Sc6FeSe2 (P-62m)
functional: r2SCAN
lattice constant a: 7.404 Å
lattice constant c: 3.712 Å
density: 4.556 g/cm³
mean distance to the nearest neighbour: 2.760 Å

ZrRuSi (P-62m), +1.5% uniaxial strain along [11-20]
functional: r2SCAN
lattice constant a: 6.692 Å
lattice constant c: 3.675 Å
density: 7.635 g/cm³
mean distance to the nearest neighbour: 2.577 Å
shortest distance from Zr to its first shell of neighbours: 2.728 Å
longest distance from Zr to its first shell of neighbours: 3.055 Å
measured: unstrained ZrRuSi (P-62m): a = 6.684, c = 3.672 Å (diffraction)

Co5Pd (P4/mmm), under biaxial strain of +1.5% in the (110) plane
functional: PBEsol
lattice constant a: 2.535 Å
lattice constant c: 10.55 Å
density: 9.835 g/cm³
mean distance to the nearest neighbour: 2.436 Å
shortest distance from Pd to its first shell of neighbours: 2.535 Å
longest distance from Pd to its first shell of neighbours: 2.663 Å

CsO2Cl (Cmcm), under biaxial strain of -3% in the (100) plane
functional: HSE06
lattice constant a: 6.789 Å
lattice constant b: 6.701 Å
lattice constant c: 8.228 Å
density: 3.555 g/cm³
mean distance to the nearest neighbour: 1.949 Å
shortest distance from Cs to its first shell of neighbours: 3.146 Å

LaFCl2 (P63/mmc), under biaxial strain of -1.6% in the (0001) plane
functional: HSE06+D3
lattice constant a: 4.091 Å
lattice constant c: 13.25 Å
density: 3.956 g/cm³
mean distance to the nearest neighbour: 2.666 Å
shortest distance from Cl to its first shell of neighbours: 2.970 Å
longest distance from Cl to its first shell of neighbours: 2.970 Å

barium stannate (Pm-3m), at 12 GPa
functional: r2SCAN
lattice constant a: 4.047 Å
density: 7.616 g/cm³
mean distance to the nearest neighbour: 2.191 Å
mean distance from the Sn site to its 6 nearest neighbours: 2.024 Å
measured: BaSnO3 (cubic perovskite, Pm-3m) at ambient pressure: a = 4.115 Å; BaSnO3 (cubic, Pm-3m) at ambient pressure: density = 7.24 g/cm³ (298 K)

Ag2ZnSnS4 (I-42m), at 1.5 GPa
functional: HSE06
lattice constant a: 5.460 Å
lattice constant c: 12.14 Å
density: 4.844 g/cm³
mean distance to the nearest neighbour: 2.405 Å
shortest distance from Sn to its first shell of neighbours: 2.403 Å
longest distance from Sn to its first shell of neighbours: 2.403 Å
measured: Ag2ZnSnS4 (pirquitasite, I-4) at ambient pressure: density = 4.822 g/cm³ (calculated from X-ray cell, X-ray diffraction); Ag2ZnSnS4 (pirquitasite, stannite type, I-42m) at ambient pressure: a = 5.786, c = 10.829 Å

Ca2GeS4 (P21/m), +2.4% axial strain in the [001] direction
functional: HSE06
lattice constant a: 6.528 Å
lattice constant b: 6.656 Å
lattice constant c: 7.924 Å
density: 2.849 g/cm³
mean distance to the nearest neighbour: 2.384 Å
shortest distance from Ca to its first shell of neighbours: 2.826 Å
measured: unstrained Ca2GeS4 (orthorhombic, Pnma): density = 2.58 g/cm³